At the PBE+D3(BJ) level, a sheet of NbSe2 (space group P63/mmc) (4 layers) (remark: doubtful) shows a cleavage energy of 0.64 J m-2.
According to DFT-PBEsol, CdPbO2(010) (space group P2_1/m, no. 11) (8.0 Å thick) has a computed minimum direct band gap of 2.163 eV.
As measured, EuMg2Bi2 (P-3m1) has a volume of 30.90 Å³/atom (173 K, diffraction). At the PET-OMat-S (machine-learned potential) level, EuMg2Bi2 (space group P-3m1, no. 164) shows a V/N of 31.9 Å3/atom.
According to optB86b-vdW, K2Sn2CTe (space group P3m1, no. 156) (remark: doubtful: it includes the strain energy of another functional's geometry) has an E_form of 0.20 eV atom⁻¹.
According to PBE+SOC, hcp Ag (space group P63/mmc) has a mean density of states in a window of roughly ±0.2 eV centred on EF of 0.289 states/eV per atom.
At the MS2 level, the neutral gallium vacancy (4-fold site) in K2Ga3 (space group I4/mmm, no. 139) (K-rich limit, 30-atom supercell) (remark: doubtful: it includes the strain energy of another functional's geometry) shows an energy of formation of 1.11 eV.
At the DFT (LDA) level, Ir5Co3Al8 (space group Amm2) shows a mean density of states in a window of roughly ±0.4 eV centred on EF of 0.298 states/eV per atom.
According to DFT-PBEsol, the (111) surface of L12 La3In (space group Pm-3m) (5.9 Å film) has a mean density of states in a window of roughly ±0.2 eV centred on EF of 1.329 states/eV per atom.